Computed values

formula; symmetry; case; lab value; functional; volume [Å³/atom]
Ca2Cu2BiSb; P-4m2; superlattice with a 1 + 1 repeat; -; r²SCAN+D4; 23
Zr8NiPtAl2; P422; -; -; DFT-HSE06; 20
Cs2SnGeCl2Br4; Cm; 1 + 1 superlattice; -; MACE-MPA-0 (machine-learned potential); 39
AlB2-type niobium diboride; P6/mmm; -; -; PET-OMAD-S (machine-learned potential); 9
delafossite copper scandium oxide; R-3m; -; volume 12.75 Å³/atom (diffraction); rigid-ion Morse (force field); 13
Gd3InO; Pm-3m; -; -; MACE-MPA-0 (machine-learned potential); 23
C11b Cr2Al; I4/mmm; -; -; DFT-PBEsol; 12
tetragonal zirconium(IV) oxide; -; -; volume 11.13 Å³/atom (diffraction); DFT-HSE06; 11
BaPdRuSiGe; C222; 1 + 1 superlattice; -; DFT-r2SCAN; 21
La4Se3S3; P-1; superlattice with a 2 + 2 repeat; -; DFT-r2SCAN; 29
NdYGa4Sb2; P4/mmm; superlattice with a 2 + 2 repeat; -; SevenNet-l3i5 (machine-learned potential); 23
CaGeN; P4/nmm; -; -; DFT-PBEsol; 16
SrSnN2; I-42d; -; -; DFT-PBEsol; 17
SrLaNO; R3m; -; -; DFT-r2SCAN; 18
Ni2Ga2Al; P-3m1; -; -; DFT-r2SCAN; 14
Mg2Ag3Hg; P-3m1; -; -; MACE-MPA-0 (machine-learned potential); 19
UCo4Sn; F-43m; -; -; PET-OMat-S (machine-learned potential); 14
Mg2Ag3In; P-3m1; -; -; DFT-r2SCAN; 18
SrLaAu4Sn4; P4mm; 1 + 1 superlattice; -; DFT-r2SCAN; 25
Ga4P2SbAs; Cm; 1 + 1 superlattice; -; DFT-PBEsol; 23
TaNb2Mo3; Cmmm; -; -; DFT-PBEsol; 16
Co2NiCuAl2In2; Pm; superlattice with a 2 + 2 repeat; -; DFT-PBEsol; 13
AgCuCdSnSe4; I-4; -; -; DFT-r2SCAN; 26
Ti2Al3Pt3; R-3m; superlattice with a 2 + 2 repeat; -; r²SCAN+SOC; 15